Computed values

SnZnAs2 in R3m, neutral zinc monovacancy, 28-atom cell
functional: optB88-vdW
density of states within about 0.4 eV of the Fermi level: 0.214 states/eV per atom

BiSb, (11-20)-oriented film, about 9 Å thick, with Pb for the outermost Sb
functional: DFT (PBEsol)
theoretical band gap: 0.00 eV

(10-10) Ge3Si surface in P6_3mc, 6.8 Å film, hydrogen-capped
functional: DFT-LDA
distance between the film's outermost nuclei other than H: 5.625 Å
shortest distance between two atoms other than H: 2.371 Å

(100) Al2InPAs2 surface in Imm2, 4.1 Å film
functional: HSE06@PBE
ionization potential: 5.97 eV

Co2Cu in P-3m1
functional: r2SCAN meta-GGA
remark: doubtful: it includes the strain energy of another functional's geometry
formation energy: 0.07 eV/atom

Al4AsP3 in Cm
functional: PBE0@PBE
theoretical band gap: 3.18 eV

Ni5Pd, (100)-oriented film, about 8 Å thick ({110} on the underlying cubic axes)
functional: DFT (PBEsol)
lattice constant a: 2.538 Å
lattice constant b: 7.016 Å
mean distance to the nearest neighbour: 2.390 Å
height between the outermost atoms: 6.035 Å

NaO in P-62m
functional: DFT (PBEsol)
lattice constant a: 6.201 Å
lattice constant c: 4.437 Å
density: 2.629 g/cm³
mean distance to the nearest neighbour: 1.940 Å
mean distance from O to its nearest neighbour: 1.527 Å
experiment: a = 6.208, c = 4.46 Å (diffraction), density 2.6 g/cm³ (hexagonal)